compound; space group; theory; result; expt.
kyanite-type Al2GeO5; -; Boltzmann equation in r2SCAN; "share of the lattice thermal conductivity that is tunnelling between modes at 300 K by the Boltzmann equation in r2SCAN 2.98 %; ratio of the best direction's lattice thermal conductivity to the worst's at 300 K by the Boltzmann equation in r2SCAN 1.26; lattice thermal conductivity in its worst direction at 300 K by the Boltzmann equation in r2SCAN 19.13 W/(m K); mean width of the phonons, as a share of their frequency, at 300 K by the Boltzmann equation in r2SCAN 0.81 %; mean lattice thermal conductivity at 300 K by the Boltzmann equation in r2SCAN 21.35 W/(m K); mean lattice thermal conductivity in r2SCAN at 300 K in grains of 20 nm 5.24 W/(m K)"; -
chalcopyrite LiInSe2; -; Boltzmann equation in r2SCAN; "share of the lattice thermal conductivity that is tunnelling between modes at 300 K by the Boltzmann equation in r2SCAN 1.20 %; ratio of the best direction's lattice thermal conductivity to the worst's at 300 K by the Boltzmann equation in r2SCAN 1.35; lattice thermal conductivity in its worst direction at 300 K by the Boltzmann equation in r2SCAN 6.29 W/(m K); mean width of the phonons, as a share of their frequency, at 300 K by the Boltzmann equation in r2SCAN 1.22 %; mean lattice thermal conductivity at 300 K by the Boltzmann equation in r2SCAN 7.04 W/(m K)"; LiInSe2 (Pna21): thermal conductivity = 4.9 W/(m K) (295 K)
Cu2InGaTe4; I-4, tetragonal; Boltzmann equation in r2SCAN; "share of the lattice thermal conductivity that is tunnelling between modes at 300 K by the Boltzmann equation in r2SCAN 1.00 %; ratio of the lattice thermal conductivity in r2SCAN at 300 K in the best direction to that in the worst 1.03; lattice thermal conductivity in r2SCAN at 300 K in the worst direction 7.64 W/(m K); mean width of the phonons, as a share of their frequency, in r2SCAN at 300 K 1.2 %; mean lattice thermal conductivity at 300 K by the Boltzmann equation in r2SCAN 7.82 W/(m K)"; -
LiNbO3-type ZnTiO3; R3c; Boltzmann equation in r2SCAN; "share of the lattice thermal conductivity that is tunnelling between modes at 300 K by the Boltzmann equation in r2SCAN 11.20 %; ratio of the best direction's lattice thermal conductivity to the worst's at 300 K by the Boltzmann equation in r2SCAN 1.10; lattice thermal conductivity in its worst direction at 300 K by the Boltzmann equation in r2SCAN 5.12 W/(m K); mean width of the phonons, as a share of their frequency, at 300 K by the Boltzmann equation in r2SCAN 3.35 %; mean lattice thermal conductivity in r2SCAN at 300 K 5.29 W/(m K)"; -
Ruddlesden-Popper Ba2SnO4; I4/mmm, tetragonal; Boltzmann equation in r2SCAN; "share of the lattice thermal conductivity that is tunnelling between modes at 300 K by the Boltzmann equation in r2SCAN 3.45 %; ratio of the best direction's lattice thermal conductivity to the worst's at 300 K by the Boltzmann equation in r2SCAN 1.33; lattice thermal conductivity in its worst direction at 300 K by the Boltzmann equation in r2SCAN 5.01 W/(m K); mean width of the phonons, as a share of their frequency, in r2SCAN at 300 K 2.3 %; mean lattice thermal conductivity in r2SCAN at 300 K 6.11 W/(m K)"; -
stannite-type Cu2ZnSiTe4; -; Boltzmann equation in r2SCAN; "share of the lattice thermal conductivity that is tunnelling between modes at 300 K by the Boltzmann equation in r2SCAN 1.38 %; ratio of the best direction's lattice thermal conductivity to the worst's at 300 K by the Boltzmann equation in r2SCAN 1.26; lattice thermal conductivity in its worst direction at 300 K by the Boltzmann equation in r2SCAN 7.32 W/(m K); mean width of the phonons, as a share of their frequency, at 300 K by the Boltzmann equation in r2SCAN 1.02 %; mean lattice thermal conductivity in r2SCAN at 300 K 8.6 W/(m K)"; -
Cs2Ti2O5; C2/m, monoclinic; Boltzmann equation in r2SCAN; "share of the lattice thermal conductivity that is tunnelling between modes at 300 K by the Boltzmann equation in r2SCAN 9.36 %; ratio of the best direction's lattice thermal conductivity to the worst's at 300 K by the Boltzmann equation in r2SCAN 2.63; lattice thermal conductivity in its worst direction at 300 K by the Boltzmann equation in r2SCAN 1.31 W/(m K); mean width of the phonons, as a share of their frequency, at 300 K by the Boltzmann equation in r2SCAN 3.25 %; mean lattice thermal conductivity in r2SCAN at 300 K 2.52 W/(m K)"; -
NaAlTe2; I4/mcm; Boltzmann equation in r2SCAN+rVV10; "share of the lattice thermal conductivity that is tunnelling between modes at 300 K by the Boltzmann equation in r2SCAN 13.94 %; ratio of the best direction's lattice thermal conductivity to the worst's at 300 K by the Boltzmann equation in r2SCAN 3.70; lattice thermal conductivity in its worst direction at 300 K by the Boltzmann equation in r2SCAN 0.53 W/(m K); mean width of the phonons, as a share of their frequency, at 300 K by the Boltzmann equation in r2SCAN 6.82 %; mean lattice thermal conductivity at 300 K by the Boltzmann equation in r2SCAN 1.01 W/(m K); mean lattice thermal conductivity in r2SCAN with dispersion forces at 300 K in grains of 20 nm 0.743 W/(m K)"; -
Cs2Zr(BO3)2; R-3m, rhombohedral; Boltzmann equation in r2SCAN; "share of the lattice thermal conductivity that is tunnelling between modes at 300 K by the Boltzmann equation in r2SCAN 12.00 %; ratio of the lattice thermal conductivity in r2SCAN with dispersion forces at 300 K in the best direction to that in the worst 3.01; lattice thermal conductivity in its worst direction at 300 K by the Boltzmann equation in r2SCAN 1.03 W/(m K); mean width of the phonons, as a share of their frequency, in r2SCAN with dispersion forces at 300 K 3.1 %; mean lattice thermal conductivity at 300 K by the Boltzmann equation in r2SCAN 2.40 W/(m K)"; -
In2GeTe; I-42d, tetragonal; Boltzmann equation in r2SCAN+rVV10; "share of the lattice thermal conductivity that is tunnelling between modes at 300 K by the Boltzmann equation in r2SCAN 1.86 %; ratio of the lattice thermal conductivity in r2SCAN with dispersion forces at 300 K in the best direction to that in the worst 1.15; lattice thermal conductivity in r2SCAN with dispersion forces at 300 K in the worst direction 4.90 W/(m K); mean width of the phonons, as a share of their frequency, in r2SCAN with dispersion forces at 300 K 1.0 %; mean lattice thermal conductivity at 300 K by the Boltzmann equation in r2SCAN 5.39 W/(m K)"; -
Sr2Bi2S5; P-3m1; Boltzmann equation in r2SCAN+rVV10; "share of the lattice thermal conductivity that is tunnelling between modes at 300 K by the Boltzmann equation in r2SCAN 7.63 %; ratio of the best direction's lattice thermal conductivity to the worst's at 300 K by the Boltzmann equation in r2SCAN 3.47; lattice thermal conductivity in r2SCAN with dispersion forces at 300 K in the worst direction 0.94 W/(m K); mean width of the phonons, as a share of their frequency, in r2SCAN with dispersion forces at 300 K 3.3 %; mean lattice thermal conductivity at 300 K by the Boltzmann equation in r2SCAN 2.48 W/(m K)"; -
HgBeS2; I-42d, tetragonal; Boltzmann equation in r2SCAN; "share of the lattice thermal conductivity that is tunnelling between modes at 300 K by the Boltzmann equation in r2SCAN 9.60 %; ratio of the best direction's lattice thermal conductivity to the worst's at 300 K by the Boltzmann equation in r2SCAN 1.17; lattice thermal conductivity in its worst direction at 300 K by the Boltzmann equation in r2SCAN 1.82 W/(m K); mean width of the phonons, as a share of their frequency, at 300 K by the Boltzmann equation in r2SCAN 3.03 %; mean lattice thermal conductivity at 300 K by the Boltzmann equation in r2SCAN 2.03 W/(m K)"; -